* OsP2 in Immm: r²SCAN density 9.229 g/cm³, mean distance to the nearest neighbour 2.443 Å, lattice constant a 3.919 Å, lattice constant b 4.100 Å, lattice constant c 5.647 Å, mean distance from the P site to its 3 nearest neighbours 2.449 Å; vs expt.: OsP2 (Pnnm): density = 9.541 g/cm³ (x-ray)
* C15 CaIr2 in Fd-3m: r²SCAN density 13.22 g/cm³, mean distance to the nearest neighbour 2.814 Å, lattice constant a 7.527 Å, mean distance from the Ca site to its 16 nearest neighbours 3.155 Å; vs expt.: a = 7.545 Å (powder)
* Mg3TiB8 in P6/mmm: PBEsol density 3.145 g/cm³, mean distance to the nearest neighbour 1.989 Å, lattice constant a 6.110 Å, lattice constant c 3.385 Å, mean distance from Mg to its 12 nearest neighbours 2.446 Å, mean distance from Ti to its 12 nearest neighbours 2.441 Å
* Pt2In3 in P-3m1: PBEsol density 12.31 g/cm³, mean distance to the nearest neighbour 2.726 Å, lattice constant a 4.541 Å, lattice constant c 5.546 Å, mean distance from the In site to its first shell of neighbours 2.959 Å; vs expt.: a = 4.53, c = 5.51 Å (D5_13)
* CaSn2Sb2 in P-3m1: r²SCAN density 5.381 g/cm³, mean distance to the nearest neighbour 3.082 Å, lattice constant a 5.299 Å, lattice constant c 6.612 Å, mean distance from the Sn site to its 4 nearest neighbours 3.063 Å
* TiWC in I-4m2: PBEsol density 10.68 g/cm³, mean distance to the nearest neighbour 2.041 Å, lattice constant a 4.223 Å, lattice constant c 8.497 Å, mean distance from the W site to its 3 nearest neighbours 2.076 Å
* rock salt ZrN: PBEsol density 7.410 g/cm³, mean distance to the nearest neighbour 2.276 Å, lattice constant a 4.552 Å, mean distance from the Zr site to its 6 nearest neighbours 2.276 Å; vs expt.: density = 7.35 g/cm³ (fcc), a = 4.61 Å (rock salt)
* CrB-type VB in Cmcm: PBEsol density 5.792 g/cm³, mean distance to the nearest neighbour 1.998 Å, lattice constant a 3.015 Å, lattice constant b 7.970 Å, lattice constant c 2.947 Å, mean distance from the V site to its 7 nearest neighbours 2.239 Å; vs expt.: density = 5.62 g/cm³ (X-ray density), a = 3.06, b = 8.048, c = 2.972 Å (on the paper's own axes)
* CuPt-ordered In0.5Al0.5P: PBEsol density 3.709 g/cm³, mean distance to the nearest neighbour 2.407 Å, lattice constant a 4.009 Å, lattice constant c 19.66 Å, mean distance from the Al site to its 4 nearest neighbours 2.404 Å
* CaGeN2 in R-3m: r²SCAN density 3.296 g/cm³, mean distance to the nearest neighbour 1.884 Å, lattice constant a 3.760 Å, lattice constant c 17.37 Å, mean distance from the Ge site to its 2 nearest neighbours 1.683 Å
* CoAuAl2 in Fm-3m: PBEsol density 9.489 g/cm³, mean distance to the nearest neighbour 2.602 Å, lattice constant a 6.008 Å, mean distance from the Au site to its 8 nearest neighbours 2.602 Å
* Mg2FeCl6 in Fm-3m: r²SCAN density 2.671 g/cm³, mean distance to the nearest neighbour 2.542 Å, lattice constant a 9.239 Å, mean distance from the Cl site to its first shell of neighbours 2.334 Å
* YRu2Si2 in I4/mmm: PBEsol density 7.091 g/cm³, mean distance to the nearest neighbour 2.514 Å, lattice constant a 4.137 Å, lattice constant c 9.502 Å, mean distance from the Y site to its 18 nearest neighbours 3.203 Å; vs expt.: a = 4.158, c = 9.546 Å (ThCr2Si2-type body-centered tetragonal, quoted experimental structure)
* B1 SrSe: PBEsol density 4.630 g/cm³, mean distance to the nearest neighbour 3.103 Å, lattice constant a 6.206 Å, mean distance from the Sr site to its 6 nearest neighbours 3.103 Å; vs expt.: density = 4.54 g/cm³, a = 6.234 Å (rock-salt (B1))
* Ga2AlAs3 in I-4m2: PBEsol density 4.750 g/cm³, mean distance to the nearest neighbour 2.455 Å, lattice constant a 4.015 Å, lattice constant c 16.97 Å, mean distance from the Ga site to its 4 nearest neighbours 2.455 Å
* Li8PbO6 in R-3: PBEsol density 4.305 g/cm³, mean distance to the nearest neighbour 1.930 Å, lattice constant a 5.535 Å, lattice constant c 15.64 Å, mean distance from the Pb site to its 6 nearest neighbours 2.199 Å; vs expt.: a = 5.543, c = 15.63 Å (diffraction)
* SrCd2Si2 in P-3m1: PBEsol density 5.019 g/cm³, mean distance to the nearest neighbour 2.745 Å, lattice constant a 4.458 Å, lattice constant c 7.085 Å, mean distance from the Cd site to its 4 nearest neighbours 2.652 Å
* SiOs in Pm-3m: PBEsol density 14.35 g/cm³, mean distance to the nearest neighbour 2.541 Å, lattice constant a 2.934 Å, mean distance from the Si site to its 8 nearest neighbours 2.541 Å; vs expt.: density = 13.98 g/cm³ (CsCl type), a = 2.96 Å (B2)
* BN in F-43m, +3.6% uniaxial strain along [001]: PBEsol density 3.430 g/cm³, mean distance to the nearest neighbour 1.575 Å, shortest distance from B to its first shell of neighbours 1.575 Å, longest distance from B to its first shell of neighbours 1.575 Å, mean transverse strain -0.590 %; vs expt.: unstrained BN (cubic, F-43m): density = 3.49 g/cm³ (polycrystal, compact pressed at 2440 C, no residual graphitic BN, water immersion)
* ordered Zn0.75Hg0.25Se in P-43m: PBEsol density 6.184 g/cm³, mean distance to the nearest neighbour 2.476 Å, lattice constant a 5.762 Å, mean distance from Zn to its 4 nearest neighbours 2.455 Å, mean distance from Hg to its 4 nearest neighbours 2.625 Å
* Ti2TaRu3 in P4/mmm: PBEsol density 11.02 g/cm³, mean distance to the nearest neighbour 2.655 Å, lattice constant a 3.072 Å, lattice constant c 9.263 Å, mean distance from the Ta site to its 14 nearest neighbours 2.868 Å
* PbNb2O6 in P-31m: PBEsol density 6.328 g/cm³, mean distance to the nearest neighbour 2.047 Å, lattice constant a 5.304 Å, lattice constant c 5.266 Å, mean distance from the Nb site to its 6 nearest neighbours 1.985 Å; vs expt.: PbNb2O6 (changbaiite, R3m): density = 6.48 g/cm³
* zinc blende ZnS in F-43m, (001) plane strained biaxially by +1.5%: PBEsol density 4.159 g/cm³, mean distance to the nearest neighbour 2.330 Å, shortest distance from S to its first shell of neighbours 2.330 Å, longest distance from S to its first shell of neighbours 2.330 Å, strain normal to the (001) plane -1.842 %; vs expt.: unstrained ZnS (cubic, F-43m): density = 4.087 g/cm³ (298 K)
* In2PN in P-4m2: PBEsol density 5.719 g/cm³, mean distance to the nearest neighbour 2.290 Å, lattice constant a 3.840 Å, lattice constant c 5.407 Å, mean distance from the N site to its 4 nearest neighbours 2.225 Å